Calculated properties

Compound	Space group	Case	Method	Result	measured
Co9WTa2	R3m, rhombohedral	+0.75% uniaxial deformation along [11-20]	PBEsol	mean ε_trans -0.199 %	-
NiPtTi2Si4	Pm, monoclinic	-	SCAN	density of electronic states g(E) within roughly 0.2 eV on either side of the Fermi level 0.321 states/eV per atom	-
L10 PdPt	P4/mmm	-	r²SCAN	density of electronic states g(E) within roughly 0.2 eV on either side of the Fermi level 1.665 states/eV per atom; average vF 3.564 10⁵ m/s	-
3R-MoS2	R3m	-	LDA	atomic volume 17 A^3/atom	volume = 17.61 Å³/atom (diffraction)
In2CuCo	P-6m2, hexagonal	under an applied pressure of 6 GPa	PET-OMat-S (machine-learned potential)	atomic volume 16 A^3/atom	-
ordered KAl1.5Ga1.5	R3m, rhombohedral	-	PBE+D3	computed electronic band gap 0.0 eV	-
AlRuLa2O6	P4/mmm, tetragonal	-	PBE	density of electronic states g(E) within roughly 0.2 eV on either side of the Fermi level 0.287 states/eV per atom; spin polarization P close to the Fermi level -31.30 %; largest local magnetic moment (spin contribution) 0.568 Bohr magnetons	-
Ni2Cs2O3F2	C2/m, monoclinic	-	PBE+U	largest local magnetic moment (spin contribution) 2.020 Bohr magnetons	-